formula	symmetry	system	functional	remark	result	experimental value
AuPt	P6̄m2, No. 187	mercury at the gold position (Hg_Au), substitution level 1/18	PBE	-	density of states within about 0.4 eV of the Fermi level 0.529 states/eV per atom	-
ZnHgCdMgTe₄	I4̄, No. 82	-	LDA	-	elastic constant C12 40.21 GPa; elastic constant C13 39.94 GPa; elastic constant C33 61.36 GPa; elastic constant C44 22.39 GPa	-
SnMg₂SiN₄	Pc, No. 7	-	PBEsol	-	density 4.271 g/cm³; mean distance to the nearest neighbour 1.869 Å; lattice constant a 5.248 Å; lattice constant b 5.604 Å; lattice constant c 8.454 Å; β of the conventional cell 128.2 °	-
(001)-oriented CdCl₂ surface	Pnnm, No. 58	film thickness 5.8 Å	PET-OMat-S (machine-learned potential)	-	surface energy 0.28 J/m2	-
Mg₂GeSiO₆	R3, No. 146	neutral germanium monovacancy (V_Ge), 40-atom supercell, elemental reference states	PET-OMat-S (machine-learned potential)	-	defect formation energy 9.89 eV	-
tellurantimony (Sb₂Te₃)	-	2D form, 2 layers thick	HSE06	-	computed band gap 0.72 eV	bulk Sb2Te3 (R-3m): band gap = 0.28 eV
HfTi7Si8	Fmmm	neutral Ti vacancy (site 2 of 4), 32-atom cell	SCAN	-	density of states within about 0.4 eV of the Fermi level 0.546 states/eV per atom	-
α-Si₃N₄	-	carbon at the nitrogen position (C_N) (site 1 of 4), substitution level 1/16	MACE-MPA-0+D3(BJ) (machine-learned potential)	-	substitution energy 2.95 eV	-
zinc-blende GaP	F-43m	-	PBE	-	volume 20.8 Å³/atom	volume = 20.24 Å³/atom (diffraction)
delta-MoN	P6₃mc, No. 186	tungsten at the molybdenum position (W_Mo) (site 2 of 2), substitution level 1/16	r2SCAN	-	substitution energy 0.44 eV	-
GaAlIn₂O₆	R3, No. 146	cadmium at the aluminum position (Cd_Al), substitution level 1/4	PBE	-	net spin moment of the cell 1 μB; largest spin moment on one atom 0.085 μB	-
LiF	Fm-3m	(001) surface, 16.0 Å film	PBE	doubtful: it includes the strain energy of another functional's geometry	surface energy 0.25 J/m2	LiF (Fm-3m): surface energy = 0.34 J/m² (single crystal, solid-vapour)
GeSi₂	Cm, No. 8	neutral interstitial germanium (Geᵢ), calculated in a cell of 36 atoms	SCAN	-	computed widest gap near the Fermi level 0.362 eV; computed gap between filled and empty levels 0.000 eV	-
RhCo2	Immm	-	MACE-MPA-0 (machine-learned potential)	-	energy of formation 0.06 eV/atom	-
MoW₆	C2/m, No. 12	-	PBEsol	-	bulk modulus 318 GPa	-
PdNiGe2	Pmn21	(100) surface, 7.1 Å film	PBE	-	surface energy 1.18 J/m2	-
(110)-oriented Al₂CuNi surface	P4/mmm, No. 123	film thickness 6.1 Å	PBE	doubtful: it includes the strain energy of another functional's geometry	surface energy 1.27 J/m2	-
SbNbTe₄	Pmn2₁, No. 31	2D form, 1 ML	PBE+D3(BJ)	-	cleavage energy 0.53 J/m2	-
C15 Laves phase Rh₂Ba	-	-	r2SCAN	-	density of states within about 0.4 eV of the Fermi level 1.269 states/eV per atom	-
Nb₂SrBaO₆	P4/mmm, No. 123	neutral oxygen monovacancy (V_O) (4-fold site), 30-atom supercell, elemental reference states	PBEsol	doubtful: it includes the strain energy of another functional's geometry	defect formation energy 6.48 eV	-
Cd6TeS3Se2	Cm	-	PBE	-	energy of formation -0.60 eV/atom	-
Sn₃SSe₅	P31m, No. 157	neutral tin monovacancy (V_Sn), 27-atom supercell, elemental reference states	MACE-MPA-0+D3(BJ) (machine-learned potential)	doubtful: the cell, or its vacuum, may be too small for this result	defect formation energy 2.84 eV	-
beta-brass (CuZn)	Pm-3m	(110) surface, 8.2 Å film	PBE	-	work function 4.45 eV	-
InAlHgS₂Se₂	C2, No. 5	-	PBE	-	lattice constant a 8.043 Å; lattice constant b 11.30 Å; lattice constant c 5.713 Å	-